rhombohedral Cr3Mn3Te8 in R-3m, Mg_Mn (6-fold site), 1 of 6 replaced | PET-OMat-S (machine-learned potential) | substitution energy: -0.98 eV
triclinic Ti5Mo in P-1, (001) surface plane, 6.6 Å thick layer | optPBE-vdW (remark: doubtful: it includes the strain energy of another functional's geometry) | surface energy: 1.88 J/m²
orthorhombic HfGe in Cmcm, (100) surface plane, 9.3 Å thick layer | r²SCAN | mean distance to the nearest neighbour: 2.665 Å | distance between the film's outermost nuclei: 7.957 Å | shortest distance between two atoms: 2.624 Å
monoclinic ordered Hf0.25Ti0.75Ge0.5Si1.5 in C2, neutral V_Ge (10-fold site), 36-atom supercell | r²SCAN+SOC | density of states within about 0.4 eV of the Fermi level: 0.407 states/eV per atom
hexagonal BaAlGe in P6_3/mmc, neutral Ba_i, 48-atom cell, μi = μi(pure element) | vdW-DF3-opt2 (remark: doubtful: it includes the strain energy of another functional's geometry) | formation energy: 1.57 eV
rutile IrO2, Sr_Ir, 1 of 8 replaced | LDA+U | density of states within about 0.4 eV of the Fermi level: 0.552 states/eV per atom
tetragonal HgInCl in I4/mmm, Zn_In, 1 of 10 replaced | HSE06 | density of states within about 0.4 eV of the Fermi level: 0.098 states/eV per atom
tetragonal Sr2PdNi3As4 in P-4m2, Sb_As (site 3 of 3), Sb doping level: 12.5% | r²SCAN | density of states within about 0.4 eV of the Fermi level: 0.568 states/eV per atom
anti-rutile Ti2N, (001) surface plane, 6.0 Å thick layer | BLYP | density of states within about 0.2 eV of the Fermi level: 1.044 states/eV per atom
orthorhombic TiMo11 in Cmmm, (010) surface plane, 19.9 Å thick layer | r²SCAN | calculated band gap: 0.00 eV
tetragonal ordered In0.5Ga0.5Sn in P4/mmm, Zn_Ga, 1 of 8 replaced | r²SCAN+D3(BJ)-ATM (remark: doubtful: the cells may differ in a second way, such as a distortion that only some of them made, so their differences needn't come from the stated change) | density of states within about 0.4 eV of the Fermi level: 0.449 states/eV per atom
TiNb2Mo in F-43m, (110) surface, 4.5 Å film | LDA (remark: doubtful: it includes the strain energy of another functional's geometry) | surface energy: 2.42 J/m²
monoclinic Sn4SbAs3S2Te8 in Cm | r²SCAN+rVV10 (remark: doubtful: it includes the strain energy of another functional's geometry) | formation energy: -0.16 eV per atom
NiAg2Cu5 in R3m, Li substituting for Cu (site 2 of 5), 5% Li | PBEsol | density of states within about 0.4 eV of the Fermi level: 0.461 states/eV per atom | spin polarisation near the Fermi level: -4.62 % | largest spin moment on one atom: 0.092 μB
Ni2In3 in P-3m1 | r²SCAN | lattice constant a: 4.375 Å | lattice constant c: 5.306 Å [experiment: a = 4.39 Å (experimental value quoted from a crystallographic compilation)]
monoclinic Hf2Ni2Zn3 in C2/m, (100) surface plane, 12.3 Å thick layer | PBEsol | work function: 3.94 eV
monoclinic Ba6IrO2 in C2/m | HSE12s | density of states within about 0.2 eV of the Fermi level: 0.631 states/eV per atom
corundum-type In2O3, Li_In, Li doping level: 3.57% | PBEsol | net spin moment of the cell: 2 μB | largest spin moment on one atom: 0.163 μB
ZrSe3 in P21/m | rev-vdW-DF2 | formation energy: -1.09 eV per atom
tetragonal Mg2Ag2In in P4/mbm, (100) surface plane, 7.5 Å thick layer | HSE06 (remark: doubtful: it includes the strain energy of another functional's geometry) | surface energy: 0.83 J/m²
monoclinic ordered Ge0.5Sn0.5O2 in P2_1/c | MACE-MPA-0 (machine-learned potential) | volume: 11.1 Å³ per atom
orthorhombic CrGa2Sb2 in Ibam, (010) surface plane, 11.7 Å thick layer | HSE06 (remark: doubtful) | work function: 4.49 eV
triclinic ordered W0.5Mo0.5S0.25Te1.75 in P1, neutral Mo_i, 24-atom supercell | HSE06 (remark: doubtful: the moment doesn't fit the electron count, so bands are partly filled on this k-mesh) | calculated gap between filled and empty levels: 0.000 eV | net spin moment of the cell: 1 μB | largest spin moment on one atom: 0.715 μB
BaCa3Zn2N2Sb2 in Pm | r²SCAN | formation energy: -0.92 eV per atom
tetragonal Co4ZnGa3 in P4/mmm, (110) surface plane, 6.0 Å thick layer | HSE06 | density of states within about 0.2 eV of the Fermi level: 0.209 states/eV per atom | spin polarisation near the Fermi level: 13.17 % | largest spin moment on one atom: 1.801 μB
monoclinic NbCl3Br in C2/m | MACE-MPA-0+D3(BJ) (machine-learned potential) | bulk modulus: 13 GPa
TaWS3Se, P_S (site 1 of 3) in a sheet, 1 of 18 replaced | r²SCAN+SOC (remark: doubtful) | work function: 5.69 eV
tetragonal Ca5Pd4Ag in P4/mmm, (101) surface plane, 3.4 Å thick layer | PBEsol | surface energy: 1.03 J/m²
monoclinic ordered CaAl0.25Ga0.75AsO in Cm | r²SCAN | mean electron effective mass: 0.30 electron masses
NdN in Fm-3m | PET-OMat-S (machine-learned potential) | volume: 17.2 Å³ per atom [experiment: volume 16.58 Å³/atom (diffraction)]
rhombohedral Sr3SbO6 in R-3 | LDA | density of states within about 0.4 eV of the Fermi level: 0.846 states/eV per atom
Mo2GaC MAX phase in P6_3/mmc, Mn_Mo, 1 of 16 replaced | HSE06 | substitution energy: 0.07 eV